{"compound": "trigonal Pb2CGe", "space_group": "P3m1, trigonal", "method": "DFT (LDA)", "volume [Å³ per atom]": 22.8}
{"compound": "monoclinic In2GaAlN4 (indium gallium aluminum nitride)", "space_group": "Pm, monoclinic", "method": "DFT-PBE", "volume [Å³ per atom]": 13.6}
{"compound": "monoclinic Pt2Pd2GeSi3", "space_group": "Pm, monoclinic", "system": "under biaxial strain of +2% in the (001) plane", "method": "DFT-PBEsol", "volume [Å³ per atom]": 15.4}
{"compound": "hexagonal ScV2N2Br", "space_group": "P-6m2, hexagonal", "method": "DFT-PBEsol", "volume [Å³ per atom]": 12.7}
{"compound": "rutile VO2", "space_group": "P42/mnm", "system": "-1.2% uniaxial strain along [001]", "method": "SevenNet-0 (machine-learned potential)", "volume [Å³ per atom]": 10.4, "expt.": "unstrained VO2 (P42/mnm): volume 9.77 Å³/atom (diffraction)"}
{"compound": "tetragonal ordered Mg0.5Zn0.5O", "space_group": "P-4m2, tetragonal", "system": "under biaxial strain of -1% in the (001) plane", "method": "PBE+D4", "volume [Å³ per atom]": 12.2}
{"compound": "Na4IrO4", "space_group": "I4/m", "system": "at 5 GPa", "method": "DFT-PBE", "volume [Å³ per atom]": 12.5}
{"compound": "wurtzite BAs", "space_group": "P6_3mc, hexagonal", "system": "under biaxial strain of -1.2% in the (0001) plane", "method": "GFN1-xTB (tight binding)", "volume [Å³ per atom]": 12.8, "expt.": "unstrained BAs (F-43m): volume 13.63 Å³/atom (diffraction)"}
{"compound": "rock-salt NbC", "space_group": "Fm-3m", "method": "DFT-r2SCAN", "volume [Å³ per atom]": 11.4, "expt.": "volume 11.16 Å³/atom (diffraction)"}
{"compound": "hexagonal Ru2B3 (ruthenium boride)", "space_group": "P6_3/mmc, hexagonal", "system": "under biaxial strain of -0.5% in the (0001) plane", "method": "DFT-r2SCAN", "volume [Å³ per atom]": 9.3, "expt.": "unstrained Ru2B3 (P63/mmc): volume 9.36 Å³/atom (diffraction)"}
{"compound": "Fe4Co3Pd", "space_group": "Im-3m", "method": "DFT (LDA)", "volume [Å³ per atom]": 11.3}
{"compound": "1T-PtTe2", "method": "DFT-PBEsol", "volume [Å³ per atom]": 24.3, "expt.": "volume 24.43 Å³/atom (diffraction)"}
{"compound": "BaFe2PAs", "space_group": "I4mm", "system": "-1.5% biaxial strain in the (110) plane", "method": "SCAN", "volume [Å³ per atom]": 18.0}
{"compound": "monoclinic AgCuS2 (silver copper sulfide)", "space_group": "P2_1/c, monoclinic", "system": "under biaxial strain of +0.75% in the (001) plane", "method": "DFT-PBE", "volume [Å³ per atom]": 19.9}
{"compound": "orthorhombic GeF2", "space_group": "Pnma, orthorhombic", "system": "under biaxial strain of -1.5% in the (010) plane", "method": "PBE+D3(BJ)", "volume [Å³ per atom]": 16.0, "expt.": "unstrained GeF2 (P212121): volume 16.73 Å³/atom (diffraction)"}
{"compound": "trigonal LaYO3 (lanthanum yttrium oxide)", "space_group": "P3m1, trigonal", "method": "SevenNet-l3i5+D3(BJ) (machine-learned potential)", "volume [Å³ per atom]": 15.0}